Calculated properties

r2SCAN predicts that orthorhombic CaAg<sub>2</sub>SnGe (space group Cmcm, #63) has a formation enthalpy of -0.30 eV atom⁻¹. PBEsol gives Ti6V2CN3 (space group Cm) a formation enthalpy of -1.14 eV atom⁻¹. TM predicts that tetragonal Ba<sub>4</sub>Hf<sub>2</sub>ZrTiS<sub>12</sub> (space group I4mm, #107) (remark: doubtful: the cell and its end members may not have kept one structure) has a formation energy referenced to the P4mm phases of Ba<sub>2</sub>HfTiS<sub>6</sub> and Ba<sub>2</sub>HfZrS<sub>6</sub> of 3.870 meV per atom. PBEsol predicts that the (110) surface of CaAuAgIn (space group F-43m) (7.3 Å film) (remark: doubtful) has a density of electronic states g(E) within roughly 0.2 eV on either side of the Fermi level of 0.374 states/eV per atom. r2SCAN gives a (110)-oriented surface of monoclinic Nb<sub>2</sub>RuTe<sub>4</sub> (space group C2/m, #12) (10.6 Å film) a density of electronic states g(E) within roughly 0.2 eV on either side of the Fermi level of 0.289 states/eV per atom. r2SCAN gives a neutral In interstitial in InAl3As3Sb (space group R3m) (32-atom cell, from the pure elements) an E<sub>f</sub> of 3.26 eV. r2SCAN gives hexagonal Y<sub>3</sub>MnAl<sub>3</sub>Ge<sub>2</sub> (space group P-62m, #189) a density of electronic states g(E) within roughly 0.4 eV on either side of the Fermi level of 0.458 states/eV per atom, a spin polarization ratio near the Fermi energy of -20.16 % and a max. atomic spin moment m<sub>s</sub> of 3.041 Bohr magnetons. PBEsol gives the (11-20) surface of Ge3Si2C (space group P3m1) (9.2 Å film) a surface energy γ of 0.50 J/m². WC gives D019 Ni<sub>3</sub>Sn a density of electronic states g(E) within roughly 0.4 eV on either side of the Fermi level of 0.841 states/eV per atom. r2SCAN predicts that a (010)-oriented surface of orthorhombic Ti<sub>3</sub>Ir<sub>2</sub>CuGaAl<sub>2</sub> (space group Amm2, #38) (12.4 Å film) has a mean nearest-neighbour distance of 2.544 Å, a film thickness (nucleus to nucleus) of 10.69 Å and a shortest nearest-neighbor distance of 2.478 Å. PBEsol gives Ba2Ca4AlPb (space group P-1) a volume per atom of 38.5 Å³ per atom. r2SCAN gives Pb substituting for Mg in MgTi3C (space group Pm-3m) (1 in 7) a density of electronic states g(E) within roughly 0.4 eV on either side of the Fermi level of 0.586 states/eV per atom. PET-OMAD-S (machine-learned potential) gives orthorhombic Sr<sub>4</sub>SeTe<sub>3</sub> (space group Cmmm, #65) a volume per atom of 34.4 Å³ per atom. PET-MAD-S 1.6 (machine-learned potential) gives Se incorporated on the S sublattice (SeS) (next to 1 Cd and 3 Hg) in tetragonal MgCdHg<sub>6</sub>S<sub>8</sub> (space group P-42m, #111) (1 in 16) a substitution energy E<sub>sub</sub> of 0.03 eV. LDA gives VPt2SSe5 (space group Cm) a total magnetic moment per atom of 0.11 μ_B/atom. r2SCAN+SOC predicts that a (001)-oriented surface of orthorhombic Pd<sub>8</sub>Ga<sub>2</sub>Ge (space group Immm, #71) (11.4 Å film) has a work function of 4.79 eV. r2SCAN+D3(BJ)-ATM+SOC predicts that tetragonal La<sub>4</sub>AgZn<sub>3</sub> (space group P4/mmm, #123) has a density of electronic states g(E) within roughly 0.4 eV on either side of the Fermi level of 0.923 states/eV per atom. HSEsol predicts that Hg incorporated on the Cu sublattice (HgCu) in a sheet of CuC<sub>4</sub>N<sub>2</sub>H<sub>4</sub>Cl<sub>2</sub> (1 in 4) has a conduction band minimum below the vacuum level of 3.85 eV. HSE06 gives a neutral Si-on-Cu antisite (12-fold site) in ScCu6Si2 (space group P4/mmm) (36-atom cell) a density of electronic states g(E) within roughly 0.4 eV on either side of the Fermi level of 0.250 states/eV per atom. r2SCAN predicts that Ti incorporated on the Sn sublattice (TiSn) in Ruddlesden-Popper Ba<sub>2</sub>SnO<sub>4</sub> (space group I4/mmm, #139) (1 in 5) has a substitution energy E<sub>sub</sub> of -4.60 eV. Experiment gives BiFeO3 (R3c) an ordered moment of 4.11 μB (rhombohedrally distorted perovskite, single crystal, for Fe). MS0 gives rhombohedral BiFeO<sub>3</sub> (space group R3c, #161) a max. atomic spin moment m<sub>s</sub> of 3.980 Bohr magnetons. PBEsol gives Au substituting for Rh in Mg3TiRh4 (space group P4/mmm) (1 in 16) a density of electronic states g(E) within roughly 0.4 eV on either side of the Fermi level of 0.347 states/eV per atom. PET-OMAD-S (machine-learned potential) predicts that a (110)-oriented surface of tetragonal PdAuIn<sub>2</sub> (space group P4/mmm, #123) (7.0 Å film) has a surface energy γ of 0.60 J/m². B3LYP gives Ga2GeO5 (space group Pnnm) a theoretical width of the largest electronic gap close to E<sub>F</sub> of 4.750 eV and a theoretical ε(lowest unoccupied) − ε(highest occupied) of 4.750 eV.